Simulation summary

According to optB88-vdW, Ta2Nb3VC6 (P3m1, no. 156) has a density of states N(E) averaged over approximately EF ± 0.4 eV of 0.397 states/eV per atom.
At the MACE-MPA-0 (machine-learned potential) level, CaAuCuSi2 (I-4m2, no. 119) shows a cell volume per atom of 17.9 Å³/atom.
According to r2SCAN+D4, tetradymite (Te2Bi2S) (R-3m, no. 166) has a computed Eg of 0.63 eV. In the lab, it shows a band gap of 0.22 eV (polycrystal, from the Seebeck coefficient against temperature).
According to HSE06, Al7As2Sb5 (R3m, no. 160) (+1% [11-20] uniaxial strain) (remark: without LO-TO splitting) has a top zone-centre optical mode of 369 1/cm.
According to r2SCAN, CaScCu2Si2 (P-3m1, no. 164) (lattice parameters set to CaScCu2Ga2 values) has a density of states N(E) averaged over approximately EF ± 0.2 eV of 0.304 states/eV per atom, a free-carrier plasma energy averaged over all directions of 3.243 eV, a Drude plasma frequency for light polarized in the basal plane of 3.763 eV, an ωp ∥ c of 1.796 eV, a mean ρ0 × λ over crystal directions of 26.05 10⁻¹⁶ Ω m² and an in-plane ρ0 × λ (⊥ c) of 20.03 10⁻¹⁶ Ω m².
At the SevenNet-0 (machine-learned potential) level, Ag3In2GaTe6 (C2, no. 5) shows a cell volume per atom of 34.0 Å³/atom.
According to r2SCAN, AgIn3As2Te2 (P-4m2, no. 115) has a formation energy of -0.37 eV atom⁻¹.
According to r2SCAN, RhRu (Pm-3m) has a density of states N(E) averaged over approximately EF ± 0.2 eV of 1.408 states/eV per atom, an average band velocity magnitude at EF of 4.577 10⁵ m/s, a spin polarization near the Fermi level of -33.42 % and a largest on-site spin moment of 1.451 μB.
According to PBEsol, CoTlSi (P21/m, no. 11) has a mass per unit volume of 9.946 g/cc, an average nearest-neighbor distance of 2.431 Å, a cell length a of 4.579 Å, a unit cell dimension b of 4.050 Å, a lattice constant c of 5.454 Å and a conventional unit cell angle β of 105.9 degrees.
At the rVV10 level, InGa3Te3S (P3m1) shows a lowest optical-branch frequency at the BZ center (negative for an imaginary mode) of 17.32 1/cm.
At the MVS level, LiBiF6 (P312, no. 149) (remark: doubtful) shows a directional harmonic mean hole mass ⟨1/mh*⟩⁻¹ of 4.416 m₀.
At the HSE06 level, Sc2CuGa3 (Pmm2) shows a cell volume per atom of 17.3 Å³/atom.
According to r2SCAN, Ga4Al2N3P3 (C222, no. 21) has a lowest optical-branch frequency at the BZ center (negative for an imaginary mode) of 120.8 1/cm.
According to r2SCAN+D3(BJ), ordered Zr0.5Ti0.5Te2 (P2/m, no. 10) (uniaxial ε_[001] = -3%, ε⊥ = 0) has a lowest optical-branch frequency at the BZ center (negative for an imaginary mode) of 80.04 1/cm.
According to PBEsol on HSE06 bands+SOC, SnS2 (P42/nmc, no. 137) has an isotropically averaged electron mobility μe at 300 K of 230.5 cm²/Vs, a 300 K electron mobility parallel to the basal plane of 215.9 cm²/Vs and a 300 K electron mobility along the crystallographic c-axis of 259.6 cm²/Vs. In experiments on SnS2 (P-3m1), the electron mobility is 46 cm²/(V s) (single crystal, 298 K, n-type, vapor transport, annealed 500 C in sulfur), the electron mobility is 50 cm²/(V s) (single crystal) and the electron mobility is 51.5 cm²/(V s) (295 K, Hall mobility, highest value in a review's table).
According to MS2, MoRu2Co (P4/mmm, no. 123) has a cell volume per atom of 13.0 Å³/atom.
According to PBEsol, YAgTe2 (P3m1, no. 156) has a computed Eg^dir of 1.510 eV.
At the r2SCAN+rVV10+SOC level, InGa2TeSSe (Cm) shows an alloy formation enthalpy from the Cm parent compounds InGa2Te2Se and InGa2S2Se of 10.52 meV per atom.
At the r2SCAN+rVV10 level, Ti3STe5 (P3m1, no. 156) shows a bulk elastic modulus of 31 GPa.
According to HSE06, PbCl2 (P21/m, no. 11) (biaxial ε∥ = +1.5%, (100) plane) has a cell length a of 5.512 Å, a unit cell dimension b of 4.630 Å, a lattice constant c of 7.685 Å, a mass per unit volume of 4.993 g/cc, an average nearest-neighbor distance of 2.892 Å and a minimum first-shell distance around Pb of 2.890 Å. Experimentally, unstrained PbCl2 (cotunnite, Pnma) has a density of 5.8 g/cm³ (298 K).
According to sX-LDA, In2Ga2P2SbAs (P2, no. 3) has a computed Eg of 0.23 eV.
At the PET-OMat-S (machine-learned potential) level, Sc2IrNi3 (R-3m, no. 166) shows an elastic tensor component C44 of 64.46 GPa, a Poisson's ratio (Voigt–Reuss–Hill average) of 0.317, a longitudinal wave velocity of the polycrystalline aggregate of 5.255 km/s, a transverse sound velocity vt of the polycrystalline aggregate of 2.720 km/s and a Debye temperature (elastic) of 372.2 K.
According to LDA, TaRhPt2 (P4/mmm, no. 123) has a density of states N(E) averaged over approximately EF ± 0.2 eV of 0.278 states/eV per atom and an average band velocity magnitude at EF of 3.472 10⁵ m/s.
According to HSE06, TaIr (Cmmm, no. 65) (lattice parameters set to VIr values) has a lowest optical-branch frequency at the BZ center (negative for an imaginary mode) of 121.8 1/cm.
At the PBEsol+D3 level, Cs2SiGeH6 (Pm, no. 6) shows a cell volume per atom of 19.6 Å³/atom.
According to r2SCAN, BaSiTeO6 (P-6c2, no. 188) has a cell volume per atom of 13.9 Å³/atom.
According to r2SCAN, InGa2Te2 (R3m, no. 160) has a density of states N(E) averaged over approximately EF ± 0.2 eV of 0.296 states/eV per atom, a VRH shear modulus G of 23.16 GPa, a polycrystalline Young's modulus (Hill) of 57.59 GPa, a Poisson's ratio (Voigt–Reuss–Hill average) of 0.243, a longitudinal wave velocity of the polycrystalline aggregate of 3.288 km/s and a transverse sound velocity vt of the polycrystalline aggregate of 1.915 km/s.
According to r2SCAN, NiPd3In2 (P-3m1) (on the lattice of NiCu3In2) has a computed Eg of 0.00 eV.
According to HSE06, Pt2AgB (P-3m1, no. 164) (remark: without LO-TO splitting) has a top zone-centre optical mode of 500 1/cm.
At the r2SCAN level, Cu4Zn2Sn2Se7S (P1, no. 1) shows an average distance d_avg from Se to the 4 nearest atoms of 2.470 Å.
According to SevenNet-l3i5 (machine-learned potential), MnP-type NiSi (Pnma, no. 62) (-2% [100] uniaxial strain) (remark: without LO-TO splitting) has a top zone-centre optical mode of 360 1/cm. Experiment gives NiSi (Pnma) a highest zone-centre phonon of 398 cm⁻¹ (film, Raman scattering at room temperature).
According to HISS, K3LuBrCl5 (P1, no. 1) (lattice parameters set to Rb3LuBrCl5 values) has a computed Eg^dir of 6.544 eV.